DFT results

HSE06@PBE predicts that ordered InSe₀.₅S₀.₅ (#156) has a theoretical VBM–CBM gap of 1.19 eV.
PBE+D3(BJ) predicts that MoSSe (#6) has a theoretical VBM–CBM gap of 0.65 eV. In the lab, MoSSe (P3m1) shows a band gap of 1.96 eV (film, 1 layer, 13 K, scanning tunnelling spectroscopy).